* cubic ReO₃, +1.5% uniaxial strain along [111], other dimensions held: r2SCAN electronic density of states near the Fermi level (within about 0.2 eV) 0.220 states/eV per atom, mean carrier speed at the Fermi energy 8.725 10⁵ m/s, free-carrier plasma energy averaged over all directions 5.782 eV, bare in-plane plasma frequency ω_p,ab 5.753 eV, ω_p ∥ c 5.838 eV, ρ_0λ averaged over transport directions 13.14 10⁻¹⁶ Ω m²; vs lab value: ReO3 (Pm-3m): plasma energy 5.5 eV (by Drude analysis of optical data, on a bulk sample); unstrained ReO3 (Pm-3m): plasma energy 5.5 eV
* SrCa3Au4As4 (space group C2/m): PBEsol (remark: doubtful: the cell and its end members may not have kept one structure) mixing energy relative to SrAuAs and CaAuAs in the P63/mmc structure 3.434 meV atom⁻¹
* Pt, +0.5% biaxial strain in the (110) plane: PBEsol bulk resistivity at room temperature 7.9 uOhm cm; vs lab value: unstrained Pt (Fm-3m): resistivity 10 μΩ cm (293 K, wire)
* ilmenite CdSnO₃ (space group R3̄, No. 148), +2.4% biaxial strain in the (10-10) plane: PET-MAD-S 1.6 (machine-learned potential) strain energy 9.638 meV atom⁻¹, mean in-plane normal stress in the tension-positive convention 4.841 GPa
* stannite Cu₂CdSnS₄, +3.6% uniaxial strain along [100]: LDA lowest optical-branch frequency at the BZ center (negative for an imaginary mode) 57.80 1/cm
* LaYCdZn (space group P4mm): PBEsol compression modulus 57 GPa
* MgSnO2 (space group I4mm), +1% biaxial strain in the (100) plane, other dimensions held: LDA lowest optical-branch frequency at the BZ center (negative for an imaginary mode) 220.0 1/cm
* Cs₂HfBrI₅ (space group I4mm, No. 107): DD-r2SCANH+SOC theoretical lowest direct bandgap 3.953 eV
* ZrHf2W (space group P4/mmm): PET-OMat-S (machine-learned potential) (remark: without LO-TO splitting) highest optical phonon frequency at Γ 141 1/cm
* CdVO₃ (space group Cmcm, No. 63): HISS electron effective mass 0.85 m0
* HfPdZn₂ (space group P4/mmm, No. 123): rev-vdW-DF2 volume per atom 16.3 A^3/atom
* CdPtSn₂O₆ (space group Cmmm, No. 65), at 6 GPa: PBEsol volume per atom 12.2 A^3/atom
* ZnSiN₂ (space group P3m1, No. 156), +0.75% uniaxial strain along [11-20]: DD-PBE0 theoretical lowest direct bandgap 2.068 eV
* Cd₆HgTe₇ (space group R3m, No. 160): PET-OMat-S (machine-learned potential) (remark: without LO-TO splitting) highest optical phonon frequency at Γ 146 1/cm
* Ca₄SiGeO₈ (space group F222, No. 22): HSE06 E_form -2.88 eV/atom
* ordered PbSe₀.₈Te₀.₂ (space group R3̄m, No. 166), -1% biaxial strain in the (0001) plane: SevenNet-0 (machine-learned potential) lowest optical-branch frequency at the BZ center (negative for an imaginary mode) 26.53 1/cm
* Heusler VNi₂Ga: PBEsol volume per atom 11.7 A^3/atom; vs lab value: volume 12.23 Å³/atom (diffraction)
* Sc5GaN6 (space group P2/m): LDA (remark: doubtful: the gap is so narrow that the bands may be crossed or inverted) theoretical bandgap 0.14 eV
* Ag₃PS₄ (space group I4̄2m, No. 121): BEEF-vdW E_form -0.22 eV/atom
* In₃GaAsPSb₂ (space group Cm, No. 8), -0.5% biaxial strain in the (001) plane: LDA strain energy 0.415 meV atom⁻¹, mean in-plane normal stress in the tension-positive convention -0.476 GPa
* Ta₅W₃ (space group Cmmm, No. 65): PBEsol compression modulus 247 GPa
* ScAlN2 (space group I41/amd), -4.5% biaxial strain in the (110) plane: PET-OMat-S (machine-learned potential) volume per atom 9.5 A^3/atom
* Ag6In (space group C2/m): PBEsol E_form -0.04 eV/atom
* La₂MnO₄ (space group I4/mmm, No. 139), at 16 GPa: HSE06 volume per atom 13.1 A^3/atom